Sm$_{4}$GaSbS$_{9}$ [Aea2]; RPBE; a-axis length: 13.871 Å; b: 14.314 Å; c-axis lattice parameter: 14.665 Å; vs observed: a = 13.64, b = 13.983, c = 14.166 Å (293 K, diffraction, on the paper's own axes)
skutterudite IrAs$_{3}$; HSE06, corrected for spin-orbit coupling; theoretical minimum direct band gap: 0.86 eV
YCd4O(BO3)3 [Cm]; rVV10; mean atomic volume: 12.3 Å³ per atom; vs observed: volume = 11.94 Å³/atom (293 K, diffraction)
OsAl2 [I4/mmm]; PET-OMat (a learned potential that was trained on PBE), at its own relaxed structure and not DFT's; mean atomic volume: 14.1 Å³ per atom
K$_{3}$Ta$_{2}$AsS$_{11}$ [Cc]; r2SCAN+rVV10; mean atomic volume: 24.4 Å³ per atom; vs observed: volume = 24.22 Å³/atom (100 K, diffraction)
Na$_{2}$SiO$_{3}$ [Cmc2$_{1}$]; B3LYP; mean atomic volume: 13.0 Å³ per atom; vs observed: volume = 12.58 Å³/atom (diffraction)
β-GeS$_{2}$ [P2$_{1}$/c]; revPBE+D3; a-axis length: 6.647 Å; b: 16.001 Å; c-axis lattice parameter: 10.959 Å; β: 90.99 °; vs observed: a = 6.695, b = 16.037, c = 11.423 Å (monoclinic layered, single crystal, 300 K, single-crystal X-ray diffraction, on the paper's own axes)
3R-CuAlO$_{2}$; r2SCAN0; high-frequency dielectric constant: 4.37; vs observed: electronic permittivity = 3.6 (single crystal, along c, refractive index from interference fringes)
Ba$_{3}$Ho$_{2}$P$_{4}$S$_{16}$ [Pbcn]; PBEsol; mean atomic volume: 24.0 Å³ per atom; vs observed: volume = 24.58 Å³/atom (293 K, diffraction)
rocksalt RbCl; PBE0; highest zone-center phonon frequency with LO-TO splitting: 166 cm-1; Γ-point LO phonon wavenumber: 166 cm-1; vs observed: zone-centre LO phonon = 5.284 THz
ZnTa2O6 [P42/mnm]; r2SCAN; E$_{coh}$: 6.61 eV atom⁻¹
cubic BaSnO$_{3}$ [Pm$\bar{3}$m]; HSEsol; theoretical E$_{gap}$: 2.85 eV; vs observed: band gap = 3.0 eV
Nd$_{4}$InSbS$_{9}$ [P4$_{3}$2$_{1}$2], r2SCAN-optimized structure; G0W0 and the Wannier-Mott model, for the lowest exciton, which may be dark or indirect (remark: with the binding by the Wannier–Mott model; 4f levels left out); theoretical optical gap E$_{opt}$: 3.30 eV; vs observed: Nd4InSbS9 (tetragonal): band gap = 2.12 eV
Ti$_{2}$AlN [P6$_{3}$/mmc]; BLYP; compressional wave velocity v$_{p}$: 8.22 km s⁻¹; shear wave velocity: 5.02 km s⁻¹; Debye temperature: 690 K; vs observed: longitudinal speed of sound = 8.553 km/s (polycrystal, resonant ultrasound spectroscopy), transverse speed of sound = 5.328 km/s (polycrystal, resonant ultrasound spectroscopy), Debye temperature = 730 K (polycrystal, from elastic constants, ultrasonic pulse echo)
KSi2P3 [C2/c]; rev-vdW-DF2; mean atomic volume: 22.5 Å³ per atom; vs observed: volume = 22.44 Å³/atom (296 K, diffraction)
cubic Laves phase CeAl$_{2}$; HSE06+D3; μ$_{spin}$(Ce): 1.07 Bohr magnetons; vs observed: ordered moment = 0.53 μB (for Ce)